Computed values

In the lab, SnS2 (2H polytype, hexagonal layered, P-3m1) shows an electron affinity of 4.16 eV (single crystal, (001) face, 300 K, IPES and XPS secondary electron cut-off). Within PBEsol, the (001) surface plane of tin disulfide [Fd3̄m] (10.4 Å thick layer) is found to have an electron affinity χ of 5.11 eV.

The (11-20) surface of In4GaAs5 [R3m] (6.4 Å film) was studied in r²SCAN, where its electron affinity χ equals 4.52 eV.

Within PBEsol, the (112̄0) surface plane of PbSSeSn [R3m] (6.3 Å thick layer) is found to have an electron affinity χ of 4.00 eV.

As measured, SnO2 (P42/mnm) has an electron affinity of 4.9 eV. A sheet of SnO2 [P63mc] (2 layers) was studied in rev-vdW-DF2 (remark: doubtful), where its electron affinity χ equals 6.39 eV.